DFT results

Ni5Ge (Cmme), (110) surface, 8.1 Å film | AM05 | magnetic moment: 0.15 μB/atom
tetragonal SrFeRhAs2 (I-4m2, #119), (100) face, 7.9 Å film | r2SCAN+rVV10 | magnetic moment: 0.41 μB/atom
trigonal MgCdSSe (P3m1, #156), neutral interstitial H, 48-atom cell, from the pure elements | HSE06 (remark: doubtful: it includes the strain energy of another functional's geometry) | formation energy: 2.28 eV
orthorhombic Pd3Cu3In2 (Pmmm, #47), Ag-for-Pd substitution (site 2 of 3), 1 in 12 | GAM (remark: doubtful: it includes the strain energy of another functional's geometry) | substitution energy: 1.23 eV
Zr3Fe (Cmcm) | HSEsol | calculated band gap: 0.00 eV
orthorhombic InGa2Sb3 (Cmc21, #36) | MACE-MPA-0 (machine-learned potential) | volume: 31.7 Å³/atom
monoclinic Zr2IrP (P21/m, #11) | r2SCAN+SOC (remark: doubtful: it includes the strain energy of another functional's geometry) | formation energy: -1.21 eV/atom
rhombohedral Hf2PtNiSi2 (R3m, #160) | PET-OMat-S+D3(BJ) (machine-learned potential) (remark: without LO-TO splitting) | highest zone-center phonon: 326 cm-1
rhombohedral SiGe7N16 (R-3, #148) | PET-OMat-S (machine-learned potential) | bulk modulus: 249 GPa
monoclinic Na2CdSnO4 (P2/m, #10), neutral antisite Na on the Sn sublattice, 32-atom cell, from the pure elements | PBEsol | formation energy: 5.09 eV
post-perovskite magnesium metagermanate (Cmcm, #63), Au-for-Ge substitution, 1 in 6 | HSE06 | substitution energy: 6.96 eV
TiNb2Ru4Al (R-3m), neutral C interstitial, 32-atom cell, from the pure elements | PBEsol | formation energy: 0.61 eV
Au6AgIn2, film with its surfaces parallel to the (100) planes, about 9 Å thick, with Cu for the outermost In | PBEsol | density of states within about 0.2 eV of the Fermi level: 0.297 states/eV per atom
rhombohedral Cd3Zn2S2Se3 (R3m, #160), (11-20) face, 8.2 Å film | HSE06 | ionization potential: 6.42 eV
cubic Mo3Ni (Pm-3n, #223), Pd-for-Ni substitution, 1 in 8 | HSE06 | density of states within about 0.4 eV of the Fermi level: 0.751 states/eV per atom
monoclinic Li5RuO4 (C2/m, #12) | HSE06 | lattice constant a: 4.693 Å | lattice constant b: 9.370 Å | lattice constant c: 4.699 Å | density: 3.313 g/cm³ | mean distance to the nearest neighbour: 1.959 Å | β of the conventional cell: 104.2 °
hexagonal Nb3S4 (P63/m, #176), Ag-for-Nb substitution, 1 in 12 | r2SCAN+rVV10 | substitution energy: 3.19 eV
monoclinic AuCu2In4 (C2/m, #12) | PET-MAD-S 1.6 (machine-learned potential) (remark: without LO-TO splitting) | highest zone-center phonon: 175 cm-1
trigonal ZnBi2O6 (P-31m, #162) | vdW-DF2 | calculated band gap: 0.00 eV [experimental value: ZnBi2O6 (P42/mnm): band gap = 1.7 eV (powder, optical band gap)]
Mo2GaC MAX phase, Ag-for-Mo substitution, 25% Ag | LDA | density of states within about 0.4 eV of the Fermi level: 0.608 states/eV per atom
orthorhombic Ba2Bi2O7 (Imma, #74), As-for-Bi substitution (site 1 of 2), 1 in 8 | r2SCAN | calculated widest gap near the Fermi level: 0.500 eV | calculated gap between filled and empty levels: 0.500 eV
trigonal NbMo2SiC4 (P3m1, #156), Ge-for-C substitution (next to 3 Nb and 1 Si), 1 in 16 | r2SCAN | density of states within about 0.4 eV of the Fermi level: 0.488 states/eV per atom
hexagonal Hf2InN (P63/mmc, #194), Nb-for-Hf substitution, 1 in 16 | PBEsol (remark: doubtful) | substitution energy: 0.79 eV
BaRuZnP, (100) film, about 8 Å thick (on the ordered crystal's own axes) | PBEsol | work function: 2.90 eV